- CaB3C4N (space group P-6m2): HSE06 hybrid DFT formation energy -0.49 eV/atom
- BaNb4O10 (space group Pmm2): r2SCAN meta-GGA formation energy -2.92 eV/atom
- LiCo2FeO4 (space group I-42m): r2SCAN+U formation energy -1.57 eV/atom
- HgPb5Sn2 (space group P4/mmm): r2SCAN meta-GGA formation energy 0.07 eV/atom
- Sr2BN2(N3) (space group C2/m): HSE06 hybrid DFT formation energy -0.67 eV/atom
- LaIn3 (space group Pm-3m): r2SCAN meta-GGA formation energy -0.59 eV/atom; vs lab value: formation enthalpy -49.94 kcal/mol (AuCu3 type, 298 K, DTA)
- ScI3Cl2 (space group C2/m): r2SCAN+rVV10 formation energy -1.33 eV/atom
- La2Lu3Pd2Ag2 (space group I4/mmm): r2SCAN meta-GGA formation energy -0.52 eV/atom
- ZnBe4S5 (space group I-4): HSE06 hybrid DFT formation energy -1.14 eV/atom
- Na2MgSnTe4 (space group I-4): r2SCAN+rVV10 formation energy -0.74 eV/atom
- Ti2O3(OH)2·2H2O (space group C2/m): r2SCAN meta-GGA formation energy -1.92 eV/atom
- Cs2Te (space group Pnma): HSE06+D3 formation energy -1.21 eV/atom; vs lab value: formation enthalpy -363 kJ/mol (at 298.15 K, by solution calorimetry)